HfTi6N7 [C2/m], -0.8% uniaxial strain along [001] by revPBE → N(E) within ~0.4 eV of EF 0.402 states/eV per atom
cadmium zinc oxide (Cd2ZnO3) [Immm, no. 71] by MACE-MPA-0 (machine-learned potential) → B0 136 GPa
Nb-Cr-Ga compound Nb3Cr3Ga2 [Pmm2, no. 25] by PET-OMat-S (machine-learned potential) → min. optical phonon freq. at Γ (imag. as negative) 111.1 1/cm
GeBiSbTe4 [I-4m2, no. 119] by LDA → formation energy from the elements 0.0 eV atom⁻¹
GaIn4BP6 [Cm, no. 8] by r2SCAN → calculated VBM–CBM gap 0.7 eV
titanium molybdenum nitride (TiMoN2) [P-6, no. 174], under biaxial strain of +1.5% in the (0001) plane by PET-OMat-S (machine-learned potential) → strain energy Es 8.134 meV atom⁻¹, mean in-plane stress (negative in compression) 8.051 GPa
MoTiSeTe3, sheet, lattice fixed to that of WMoSeTe3 by LDA (remark: doubtful) → workfunction 5.3 eV
CaGa4O7 [C2/c], +2% biaxial strain in the (001) plane, other dimensions held by PBE → strain energy Es 7.703 meV atom⁻¹, mean in-plane stress (negative in compression) 4.212 GPa
LiNaSb2Se4 [Pmm2, no. 25], +2% strain along the [001] axis, no transverse cell relaxation by HSE06 → calculated VBM–CBM gap 0.5 eV
GaBN2 [P3m1, no. 156] by PBEsol → min. optical phonon freq. at Γ (imag. as negative) 259.4 1/cm, mean high-frequency relative permittivity 5.460, long-wavelength refractive index n∞ averaged over polarisation directions 2.337, optical birefringence (extraordinary minus ordinary) 0.085
barium iron sulfide (BaFe2S3) [Cmcm, no. 63] by PET-OMat-S (machine-learned potential) → formation energy from the elements -1.0 eV atom⁻¹
AlIn2AsP2 [P3m1, no. 156], pressure: 2 GPa by HSE06 → calculated VBM–CBM gap 1.5 eV
barium strontium chromium oxide (Ba3Sr2Cr5O14) [P-3m1, no. 164] by PBE+U → volume per atom 14 Å^3/atom
zinc copper rhodium oxide (ZnCuRh4O8) [F-43m, no. 216], under biaxial strain of -3.6% in the (111) plane by PBE+U → volume per atom 11 Å^3/atom
cobalt nickel germanide (Co3NiGe4) [R3, no. 146], under biaxial strain of +1.6% in the (0001) plane by LDA (remark: doubtful: the k-mesh, or the interpolation on it, may be too coarse) → N(E) within ~0.2 eV of EF 0.428 states/eV per atom
manganese ruthenium phosphide (MnRuP2) [P2_1/m, no. 11], under biaxial strain of -3% in the (100) plane by PBEsol → volume per atom 12 Å^3/atom
Fe4RhCo3 [P4/mmm], at 9 GPa by PBEsol → volume per atom 11 Å^3/atom
calcium aluminum niobium oxide (Ca2AlNbO6) [P4/mmm, no. 123], lattice fixed to that of Sr2AlNbO6 by PW91 → calculated VBM–CBM gap 1.2 eV
MoO2Br2 [Cc] by LDA (remark: doubtful) → harmonic mean of the directional hole effective masses 0.792 m0
Au-Cu-Sn compound AuCuSn2 [P-3m1, no. 164] by r²SCAN+SOC → volume per atom 21 Å^3/atom
rock-salt boron monoarsenide by PBE → volume per atom 12 Å^3/atom [measured: BAs (F-43m): volume 13.63 Å³/atom (diffraction)]
CoScO3 perovskite, pressure: 3 GPa by PET-OMat-S (machine-learned potential) → volume per atom 9 Å^3/atom
magnesium cadmium antimonide (Mg14CdSb) [P-6m2, no. 187] by r2SCAN → volume per atom 22 Å^3/atom
ordered Mo0.5W0.5N [P-6m2, no. 187] by PBEsol → N(E) within ~0.2 eV of EF 0.521 states/eV per atom